Calculated properties

At the DFT (LDA) level, ordered Cd₀.₆Zn₀.₄S₀.₆Se₀.₄ (R3m) (remark: doubtful: it includes the strain energy of another functional's geometry) shows an energy of formation of -0.68 eV/atom. According to PW91, rhombohedral KNbO3 (R3m) (at 2 GPa) has a lowest optical phonon at the zone centre (negative if imaginary) of 185.8 cm⁻¹. At the DFT-PBEsol level, KI (Fm-3m) (external pressure of 3 GPa) shows a mean electron mass of 0.29 m_e. When KI (rock salt, Fm-3m) at ambient pressure is measured, the electron mass is 0.54 m_e (polaron mass). According to DFT-PBEsol, rock-salt SnS (Fm-3m) has a volume of 23.6 Å³/atom. In experiments on it, the volume is 24.39 Å³/atom (diffraction). According to DFT-PBEsol, rock-salt GaN has an energy of formation of -0.14 eV/atom. Experiment gives GaN (P63mc) a formation enthalpy of -100 kJ/mol. According to r²SCAN+SOC, HfV₃N₄ (Pm-3m) has a calculated band gap of 0.00 eV. According to rVV10, GeSb₂Se₄ (R-3m) has a density of 5.764 g/cm³, a mean distance to the nearest neighbour of 2.836 Å, a lattice constant a of 4.096 Å, a lattice constant c of 37.60 Å and a shortest distance from Ge to another atom of 2.815 Å. At the SevenNet-l3i5 (machine-learned potential) level, CaPb2 (P63/mmc) (on the lattice of CaIn2) shows a highest zone-centre vibration of the computed cell of 154.3 cm⁻¹. According to SevenNet-l3i5 (machine-learned potential), rhombohedral Bi (R-3m) (remark: without LO-TO splitting) has a top optical phonon of 109 cm-1. In the lab, it shows a highest zone-centre phonon of 2.9 THz (A7, A1g mode, pump-probe coherent phonon). At the GFN1-xTB (tight binding) level, 2H-SiC (P63mc) (started as wurtzite) shows an energy relative to the R3m structure of 27.74 meV/atom. At the DFT-PBE level, rock-salt TiN (Fm-3m) shows a bulk modulus of 280 GPa. As measured, it has a bulk modulus of 288 GPa (rock salt (B1)). At the MACE-MPA-0 (machine-learned potential) level, ZnGeSi₂N₄ (I-4) (external pressure of 3 GPa) shows a volume of 11.4 Å³/atom. According to DFT-PBEsol, a 2D sheet of NiBr₂ has an ionization energy of 5.75 eV. At the DFT-r2SCAN level, IrCoSi₂ (Pmn2₁) (same cell size and shape as IrPtSi₂) shows a density of states within about 0.2 eV of the Fermi level of 0.756 states/eV per atom. At the MACE-MPA-0 (machine-learned potential) level, In₂GaAl₄P₇ (Imm2) (-1% equibiaxial strain in (001)) shows a volume of 22.1 Å³/atom. According to DFT-PBEsol, ordered Mg₀.₅Zn₀.₅O (P3m1) (-1% equibiaxial strain in (0001)) has a volume of 11.8 Å³/atom. According to PET-OMat-S (machine-learned potential), ordered Ge₁.₅Si₁.₅N₄ (Imm2) (uniaxial [100] strain of -1.5%) has an energy relative to the unstrained cell of 3.325 meV/atom and a uniaxial stress, positive in tension of -7.718 GPa. According to DFT-PBEsol, Cu3PS2Se2 (C2) (+6.75% shear strain between [100] and [010]) has a calculated smallest direct gap of 0.403 eV. According to DFT-r2SCAN, ordered Si₀.₅Ge₀.₅ (P3m1) has a volume of 21.5 Å³/atom. According to DFT-PBEsol, Ta2VN3 (P-6) (-0.75% biaxial strain in the (0001) plane) has an energy relative to the unstrained cell of 2.589 meV/atom and a mean in-plane stress, positive in tension of -5.309 GPa. According to DFT-PBE, In2CTe (R3m) (+0.75% uniaxial strain along [0001]) has a lattice constant a of 3.996 Å, a lattice constant c of 22.21 Å, a density of 5.989 g/cm³, a mean distance to the nearest neighbour of 2.391 Å, a shortest distance from Te to its first shell of neighbours of 2.826 Å and a longest distance from Te to its first shell of neighbours of 3.222 Å. At the DFT-PBEsol level, Ru₂RhPt (P3m1) (uniaxially strained by -3.6% along [1-100], zero transverse strain) shows a calculated band gap of 0.00 eV. According to DFT-r2SCAN, FeSi-type RuSi (P2₁3) (-0.75% equibiaxial strain in (001)) has a calculated band gap of 0.24 eV. In experiments on unstrained RuSi (P213), the band gap is 0.26 eV (electrical transport). At the DFT-r2SCAN level, Cs₂CuInI₆ (Fm-3m) shows a lowest optical phonon at the zone centre (negative if imaginary) of -64.29 cm⁻¹. At the DFT-PBE level, LiPd₇ (Fm-3m) shows an energy of formation of -0.15 eV/atom. According to PET-OMat-S (machine-learned potential), Ge₂Sb₂Se₂Te₃ (Cm) (uniaxially strained by +1.5% along [100], zero transverse strain) has an energy relative to the unstrained cell of 0.898 meV/atom and a uniaxial stress, positive in tension of 0.621 GPa. At the PBE+D3(BJ) level, ordered BiSbSe₁.₅Te₁.₅ (Pm) (-1% equibiaxial strain in (001)) shows a longest distance from Bi to its first shell of neighbours of 3.150 Å and a strain normal to the (001) plane of 1.129 %. According to DFT-PBE, cubic perovskite PbSnO₃ (Pm-3m) has a density of 8.912 g/cm³, a mean distance to the nearest neighbour of 2.228 Å, a lattice constant a of 4.115 Å and a mean distance from the Sn site to its 6 nearest neighbours of 2.057 Å. Experiment gives PbSnO3 (phase not stated) a density of 8.1 g/cm³. According to MACE-MPA-0 (machine-learned potential), CuPt (P-6m2) has an energy of formation of -0.14 eV/atom. At the DFT-PBE level, h-MgO (P63/mmc) (+1.5% uniaxial strain along [0001]) shows an energy relative to the unstrained cell of 1.414 meV/atom and a uniaxial stress, positive in tension of 2.765 GPa. According to PET-OMat-S (machine-learned potential), ZrHfO4 (P-4m2) (+1% biaxial strain in the (001) plane) (remark: without LO-TO splitting) has a top optical phonon of 621 cm-1. At the DFT-PBEsol level, Sc₂GaN₃ (I4/mmm) (uniaxial [001] strain of -3.6%) shows a volume of 10.6 Å³/atom.